Ag<sub>2</sub>GeS<sub>3</sub> in Cmc2<sub>1</sub>, No. 36 by at 0 K, r2SCAN → largest linear electro-optic coefficient at constant strain 4.89 pm/V, highest clamped EO figure of merit n³r 97.6 pm/V, maximum ratio of clamped n³r to the dielectric constant in the field direction 9.82 pm/V
γ-Cu3Sn in Fm-3m by r2SCAN → magnetic moment per atom 0.00 μB per atom
Bi<sub>4</sub>Si<sub>9</sub>O<sub>24</sub> in P-6, No. 174 by r2SCAN → average volume per atom 13.8 Å3/atom
L21 Ru<sub>2</sub>VSi by r2SCAN → current spin polarization P (majority minus minority) 0.0 %, ħω_p (minimum over directions) 2.18 eV, intraband plasma frequency maximised over crystal directions 2.18 eV, ρλ figure of merit 23.5 10⁻¹⁶ Ω m², (ρλ)_min (best transport axis) 23.5 10⁻¹⁶ Ω m², ρ<sub>0λ</sub> along the worst transport axis 23.5 10⁻¹⁶ Ω m²
HfSeS in R3m, No. 160, temperature: 300 by r2SCAN+D4 → lattice thermal conductivity along the most conductive direction at 300 K (BTE, r2SCAN) 14.85 W/(m·K), lattice thermal conductivity along the least conductive direction at 300 K (dispersion-corrected r2SCAN) 1.50 W/(m·K), max-to-min anisotropy ratio of the phonon thermal conductivity at 300 K from r²SCAN BTE calculations 9.89, isotopically pure average lattice thermal conductivity at 300 K (r2SCAN, BTE) 10.47 W/(m·K), average relative linewidth ⟨Γ/ω⟩ at 300 K from the r2SCAN phonon Boltzmann equation 3.0 %, Λ<sub>50</sub> at 300 K (phonon BTE, r2SCAN) 75.2 nm
BeTiF<sub>6</sub> in Fm-3m, No. 225 by r2SCAN → average volume per atom 11.7 Å3/atom
HoAuCd in P-62m by PBEsol, Reuss's bound at 300 K → B<sub>R</sub> (300 K, PBEsol) 89.8 GPa
Ag2InS2I in I-4m2 by a symmetry test for polarity (on r2SCAN+rVV10's structure) → intrinsic coercive electric field E<sub>c</sub> 0.0 MV/cm
Dy2MgSi2 in P4/mbm by r2SCAN → average volume per atom 21.5 Å3/atom; vs expt.: volume = 21.36 Å³/atom (diffraction)
Ga<sub>2</sub>ZrS<sub>4</sub> in P3m1, No. 156 by r2SCAN+rVV10 → formation energy from the elements -1.21 eV/atom
GeCl2 in P-3m1 by r2SCAN+D4 → average volume per atom 25.9 Å3/atom
Tm<sub>2</sub>GaGe<sub>2</sub> in P4/mbm, No. 127 by r2SCAN (remark: 4f levels left out) → theoretical bandgap energy 0.00 eV
rhenium triboride (ReB<sub>3</sub>) in P-6m2, No. 187 by r2SCAN → crystal density 10.81 g/cm^3, energy relative to competing phases 28 meV per atom, cohesive energy 6.84 eV/atom, D(E<sub>F</sub>) 0.15 per eV per atom
vanadium pentoxide (V<sub>2</sub>O<sub>5</sub>) in Cc, No. 9 by r2SCAN+rVV10 → magnetic moment per atom 0.00 μB per atom
ScTeCl in P42/mmc by r2SCAN+rVV10 → static dielectric constant 15.0
LiSrP in P-6m2 by r2SCAN+rVV10 → average volume per atom 22.3 Å3/atom